In experiments on unstrained K2NiO2 (I4/mmm), the volume is 20.06 Å³/atom (diffraction). According to PET-OMat-S (machine-learned potential), K2NiO2 (I4/mmm) (-3% biaxial strain in the (001) plane) has a volume of 20 Å³ per atom.

At the GFN1-xTB (tight binding) level, Ga7PAs6 (R3) (remark: without LO-TO splitting) shows a highest zone-center phonon frequency of 303 cm⁻¹.

According to PBE, TaNbO5 (P21/m) (+2.4% uniaxial strain along [010]) has a lattice constant a of 3.857 Å, a lattice constant b of 7.949 Å, a lattice constant c of 6.849 Å, a density of 5.832 g/cm³, a mean distance to the nearest neighbour of 1.951 Å and a shortest distance from O to its first shell of neighbours of 1.887 Å.

At the PET-OMat-S (machine-learned potential) level, NbMnC (I-4m2) shows a formation energy of -0.1 eV per atom.

At the PBE level, ordered AgBr0.75Cl0.25 (Pm-3m) (on the lattice of Na4Br3Cl) shows a theoretical smallest direct gap of 2.322 eV.

Experiment gives Fe (Im-3m) a shear modulus of 81.6 GPa (bcc), a Young's modulus of 206 GPa (commercially pure) and a C11 of 237 GPa (α, bcc, single crystal, 298 K). At the r²SCAN+rVV10 level, alpha-Fe shows a density of states within about 0.2 eV of the Fermi level of 0.723 states/eV per atom, a mean Fermi velocity of 4.518 10⁵ m/s, a spin polarisation near the Fermi level of -65.96 %, a shear modulus (Hill average) of 71.13 GPa, a Young's modulus (Hill average) of 188.2 GPa and an elastic constant C11 of 229.8 GPa.

At the PBE level, Tm2Cr15Co2 (R-3m) shows a lattice constant a of 8.444 Å and a lattice constant c of 12.25 Å.

At the rev-vdW-DF2 level, HfTiS4 (P-3m1) (-2% biaxial strain in the (0001) plane) shows a volume of 20 Å³ per atom.

At the PBE+D3(BJ) level, Bi3SbSe3Te3 (R3m) (+3% shear strain between [11-20] and [1-100]) (remark: doubtful: the gap is so narrow that the bands may be crossed or inverted) shows a theoretical smallest direct gap of 0.140 eV.

According to HSE06@PBE, Ba2AlNbO6 (P4/mmm) has a theoretical band gap of 2.3 eV.

As measured, LiInSe2 (orthorhombic, Pna21) has a band gap of 2.86 eV (direct). According to LDA, chalcopyrite LiInSe2 (I-42d) has a theoretical smallest direct gap of 1.385 eV.

According to PBEsol, Pb3Se2Te (P-6m2) has a density of 6.755 g/cm³, a mean distance to the nearest neighbour of 3.025 Å, a lattice constant a of 5.272 Å, a lattice constant c of 18.53 Å and a mean distance from the Pb site to its 4 nearest neighbours of 3.047 Å.

At the PBEsol level, WMoO6 (P4/mmm) shows a theoretical band gap of 0.0 eV.

According to HSE06, ordered TlAlS0.5Se1.5 (P3m1) has a theoretical smallest direct gap of 1.425 eV.

At the MEAM (force field) level, Pt2Al3 (P-3m1) (-1.6% biaxial strain in the (0001) plane) shows an energy relative to the unstrained cell of 8.764 meV/atom and a mean in-plane stress, positive in tension of -5.511 GPa.

At the PBEsol level, Nb2AgCu3 (P3m1) shows a formation energy of 0.2 eV per atom.

At the PBEsol level, MgYGaSnN4 (Pm) (on the lattice of MgInGaSnN4) shows a shear modulus (Hill average) of 40.82 GPa and a Young's modulus (Hill average) of 112.5 GPa.

According to r2SCAN, PbGe (F-43m) (at 4.5 GPa) has a volume of 30 Å³ per atom.

As measured, MgO (Fm-3m) has a volume of 9.34 Å³/atom (296 K, diffraction). According to PBEsol, B4 MgO has a volume of 12 Å³ per atom.

According to revPBE, TiTaCN (P4/mmm) (on the lattice of TiHfCN) has a density of states within about 0.2 eV of the Fermi level of 0.381 states/eV per atom and a mean Fermi velocity of 7.390 10⁵ m/s.

At the PET-OMat-S (machine-learned potential) level, Cs2HfVBr6 (P-3m1) shows a volume of 34 Å³ per atom.

At the PBEsol level, SrPbZr2O6 (I-42m) (+1% uniaxial strain along [100]) (remark: doubtful) shows a hole mass (harmonic mean over directions) of 1.652 m_e.

Measurements on unstrained BN (hexagonal, AA' stacking, P63/mmc) find a highest zone-centre phonon of 1367 cm⁻¹ (infrared spectroscopy). According to rev-vdW-DF2, BN (P-6m2) (+3% biaxial strain in the (0001) plane) (remark: without LO-TO splitting) has a highest zone-center phonon frequency of 1187 cm⁻¹.

Measurements on unstrained MoTe2 (2H, P63/mmc) find a band gap of 0.88 eV (300 K, infrared measurement at ambient conditions). At the GLLB-SC level, alpha-MoTe2 (+0.75% biaxial strain in the (0001) plane) shows a theoretical band gap of 1.1 eV.

According to PBE, a 2D form of Ta4MoS10 has a density of states within about 0.2 eV of the Fermi level of 0.506 states/eV per atom.

According to r2SCAN, Nb6PtPd (P4/mmm) (on the lattice of W6PtPd) has a density of states within about 0.2 eV of the Fermi level of 1.119 states/eV per atom.

At the PBE level, CdGeSeTe (R3m) shows a density of 6.285 g/cm³, a mean distance to the nearest neighbour of 2.863 Å, a lattice constant a of 4.194 Å, a lattice constant c of 20.38 Å and a mean distance from the Ge site to its 6 nearest neighbours of 2.946 Å.

At the HSE06 level, AuGaSeTe (Cc) (remark: doubtful: the gap is so narrow that the bands may be crossed or inverted) shows a theoretical band gap of 0.1 eV.

According to r²SCAN+rVV10, InAlO3 (R3m) (-3% biaxial strain in the (11-20) plane) (remark: doubtful) has a hole mass (harmonic mean over directions) of 1.564 m_e.

According to PBE, In2GaN3 (Cm) has a formation energy of -0.1 eV per atom.

According to PBE, ordered Cd0.25Zn0.75Se0.125S0.625Te0.25 (Cmm2) (+2% biaxial strain in the (001) plane, other dimensions held) (remark: doubtful) has a hole mass (harmonic mean over directions) of 0.252 m_e.

According to PBE0@PBE, Zr2As3PS12 (Pm) (+1.5% shear strain between [001] and [010]) has a theoretical band gap of 2.6 eV.